DFT results

When InAl3P2SbAs (Amm2) is calculated with r2SCAN0, the computed band gap is 1.42 eV. When AgKTe (P6₃/mmc) is calculated with r2SCANh, the computed band gap is 1.37 eV. When InRbSe (Cmcm) (+1% uniaxial strain parallel to [010]) is calculated with HSE06 hybrid DFT, the volume is 34.3 Å³/atom. When AgCNS (R3m) is calculated with PET-MAD-S 1.6 (machine-learned potential), the volume is 23.0 Å³/atom. When AgCNS (C2/c) is measured, the volume is 18.00 Å³/atom (293 K, diffraction). We ran GFN1-xTB (tight binding) on Al₂InP₃ (Imm2) (+1.2% (001) biaxial strain) and found that its volume is 23.2 Å³/atom. We ran GGA-PBEsol on InAg₂Ti (F4̄3m) and found that its lowest optical phonon at the zone centre (negative if imaginary) is 122.6 cm⁻¹, its electron-phonon coupling constant λ is 0.347 and its electrons' mean free path at 300 K is 4.819 nm. We ran HSE06 hybrid DFT on CuYSi (Cmcm) and found that its computed band gap is 0.00 eV. When orthorhombic barium disilicide (+1.5% [001] uniaxial strain, lateral dimensions fixed) is calculated with HSE06 hybrid DFT, the computed smallest direct gap is 1.513 eV. Experimentally, BaSi2 (Pnma) has a smallest direct gap of 1.39 eV (film, 500 nm, 295 K, direct absorption edge from photocurrent spectrum). When Hg₂SiSe₂S₂ (P1) is calculated with r2SCANh (remark: doubtful: it includes the strain energy of another functional's geometry), the energy of mixing from Hg2SiS4 and Hg2SiSe4 in the I-4 structure is 1.411 meV/atom. When Ba2Mg2SiGe (Pmc21) is calculated with WC, the volume is 27.5 Å³/atom. We ran DFT-LDA on AuRbF₆ (R3̄m) and found that its bulk modulus is 38 GPa. When HgGeF₆ (R3̄) is calculated with DFT-LDA, the formation energy is -2.25 eV/atom.